Calculated properties

With r2SCAN meta-GGA, we obtain for Ti2CN (space group P4/mmm) a shear modulus of 214 GPa and a Young's modulus of 513 GPa. As measured, Ti2CN (alloy, Fm-3m) has a Young's modulus of 430 GPa (sound velocity).
Calculations on FeCo₈ (space group No. 139) with r2SCAN meta-GGA yield a shear modulus of 82 GPa and a Young's modulus of 216 GPa.
Calculations on FePd₈ (space group No. 139) with r2SCAN meta-GGA yield a shear modulus of 65 GPa and a Young's modulus of 175 GPa.
Calculations on orthoferrite TbFeO₃ with r2SCAN+U yield a shear modulus of 91 GPa and a Young's modulus of 237 GPa.
With r2SCAN meta-GGA, we obtain for LaRhCu (space group No. 62) a shear modulus of 27 GPa and a Young's modulus of 73 GPa.
Calculations on LaFeRhSi₂ (space group No. 129) with r2SCAN meta-GGA yield a shear modulus of 76 GPa and a Young's modulus of 187 GPa.
Calculations on CaPbTe₂ (space group No. 123) with r2SCAN+rVV10 yield a shear modulus of 26 GPa and a Young's modulus of 64 GPa.
With r2SCAN meta-GGA, we obtain for CaAlSiO4F (space group C2/c) a shear modulus of 83 GPa and a Young's modulus of 207 GPa.
With r2SCAN meta-GGA, we obtain for Mg₄In₅Ga (space group No. 2) a shear modulus of 16 GPa and a Young's modulus of 43 GPa.
With r2SCAN meta-GGA, we obtain for UOsGa₃ (space group No. 221) a shear modulus of 84 GPa and a Young's modulus of 209 GPa.
With r2SCAN+rVV10, we obtain for As2S5 (space group Fdd2) a shear modulus of 8 GPa and a Young's modulus of 21 GPa.
With r2SCAN meta-GGA, we obtain for PtSi (space group No. 19) a shear modulus of 74 GPa and a Young's modulus of 196 GPa.